orthorhombic Cs2Sn2Br3I3 (No. 47), +1.5% biaxial strain in the (001) plane, other dimensions held by HSE06@PBE -> calculated minimum direct band gap 1.107 eV; vs experiment: unstrained Cs2Sn2Br3I3 (alloy, Pm-3m): band gap 1.56 eV (diffuse reflectance)
AsSbSeTe2 (R3m) by PBE -> calculated minimum direct band gap 0.268 eV
monoclinic Sc2AlGaO6 (No. 8), +2.4% biaxial strain in the (010) plane by PBE -> calculated minimum direct band gap 2.617 eV
rhombohedral Li2PBiO6 (No. 146) by PBE -> calculated minimum direct band gap 1.643 eV
rhombohedral silver bismuth sulphide (No. 166) by PBE0@PBE -> calculated minimum direct band gap 2.308 eV
hexagonal indium monophosphide (No. 186), on the lattice of InAs by HSE06 -> calculated minimum direct band gap 0.702 eV; vs experiment: InP (P63mc): band gap 1.42 eV (nanostructure, 300 K, photoluminescence)
wurtzite AlN (P63mc), +2.4% biaxial strain in the (11-20) plane, other dimensions held by PBEsol -> calculated minimum direct band gap 3.756 eV; vs experiment: unstrained AlN (adamantine, P63mc): band gap 6.2 eV (300 K)
Ge2N2O (Cc), +1% uniaxial strain along [010] by HSE03 -> calculated minimum direct band gap 3.919 eV